HSE06 run on In5GaAsP3Sb2 (space group P1) finished: electron effective mass = 0.05 m_0
AM05 run on hexagonal N1 Ti1 (space group P6_3/mmc, no. 194), wurtzite-type initial configuration finished: V/N = 10.9 Å^3/atom; vs lab value: N1 Ti1 (Fm-3m): volume 9.51 Å³/atom (diffraction)
PET-OMat-S (machine-learned potential) run on hexagonal Re1 Ru2 (space group P6_3/mmc, no. 194) (remark: without LO-TO splitting) finished: highest Γ-point phonon frequency = 224 cm-1
PBEsol run on Ti2MoCu (space group P4/mmm) (remark: without LO-TO splitting) finished: highest Γ-point phonon frequency = 299 cm-1